## TiTaCN (P31m), lattice fixed to that of VTaCN
HSE06 results
calculated energy gap: 0.0 eV

## InGaAs2 (R3m)
r2SCAN results
lowest ω_opt(Γ) (< 0 if imaginary): 38.75 cm^-1

## Sc5In3N8 (Pmmm)
r2SCAN results
remark: doubtful
hole effective mass m_h* harmonically averaged over directions: 0.498 m_e

## Y4Rh4PbSi3 (I4mm)
HSE06 results
calculated energy gap: 0.0 eV

## NaCl-type CrC
MACE-MPA-0 (machine-learned potential) results
volume per atom: 8 Å3/atom

## Cs2AgCl7 (I4/mmm), uniaxial strain ε = +1.6% along [001]
PBEsol results
remark: doubtful
average electronic part of the relative permittivity: 5.617
zero-frequency electronic refractive index (directional average): 2.370

## BS (R3m)
DD-r2SCANH results
calculated direct band gap: 4.566 eV

## Sn3S2Se4 (P3m1), uniaxial strain ε = -1% along [0001]
HSE06+D3(BJ) results
remark: without LO-TO splitting
highest optical phonon frequency at Γ: 338 cm^-1

## CdInPSe (R3m)
r2SCAN results
calculated energy gap: 0.9 eV

## CdHg6S7 (R3m)
HISS results
average electron effective mass: 0.09 m_e

## TiNiIrAl (F-43m), pressure: 8 GPa
PBEsol+DMFT results
largest long-lived d-shell local moment in the paramagnetic state: 0.131 μB
maximum short-time (τ = 0) d-shell moment: 1.555 μB
quasiparticle mass renormalization: 1.255

## Ta2Cu (P21/m)
PBEsol results
lowest ω_opt(Γ) (< 0 if imaginary): 68.07 cm^-1

## Cu2ZnSiSe2Te2 (Fmm2), under uniaxial strain of +2% in the [001] direction, other dimensions fixed
r2SCAN results
nearest-neighbor distance averaged over all atoms: 2.446 Å
shortest Cu–X distance (X in the first shell): 2.433 Å
maximum first-shell bond length around copper: 2.566 Å

## Cd3Al2Te6 (R3)
mTASK results
hole effective mass m_h* harmonically averaged over directions: 0.932 m_e

## Cs2AlCl5 (I4mm)
AM05 results
remark: doubtful
hole effective mass m_h* harmonically averaged over directions: 3.417 m_e

## GaAl3P3Sb (Pmm2)
GFN1-xTB (tight binding) results
G_Hill: 25.20 GPa
polycrystalline Young's modulus (Hill): 67.66 GPa
Poisson's ratio from the Hill-averaged bulk and shear moduli: 0.342
Vickers hardness (empirical model): 3.805 GPa
polycrystalline longitudinal sound velocity: 5.587 km/s
isotropic aggregate V_S: 2.735 km/s

## TaAlC2 (P4/mmm), on the lattice of HfAlC2
HSE06 results
lowest ω_opt(Γ) (< 0 if imaginary): -155.8 cm^-1

## Au3Si (P63/mmc)
HSE06 results
heat of formation: 0.2 eV/atom

## BeZn2CdTe4 (Pm)
PBEsol results
bulk elastic modulus: 50 GPa

## Zr2PtNiGe2 (R3m)
SCAN+rVV10 results
volume per atom: 18 Å3/atom

## GeCu2O4 (Fddd), (110) plane strained biaxially by +1%
HSE06 results
calculated direct band gap: 3.732 eV
largest atomic spin magnetic moment: 0.761 μB
strain energy E_s: 1.101 meV per atom
average in-plane stress (σ_xx + σ_yy)/2 (tensile > 0): 1.600 GPa
experiment: unstrained GeCu2O4 (I41/amd): ordered moment = 0.89 μB (for Cu, 2 K, neutron powder diffraction)

## YScAl4 (F-43m)
N12 results
density of states within about 0.2 eV of the Fermi energy: 0.619 states/eV per atom

## Zr2Pt2PbSi (R3m)
PET-OMat-S (machine-learned potential) results
lowest ω_opt(Γ) (< 0 if imaginary): 72.26 cm^-1

## B19 MoRh (Pmma), +2.4% uniaxial strain along [010]
PET-OMAD-S (machine-learned potential) results
volume per atom: 14 Å3/atom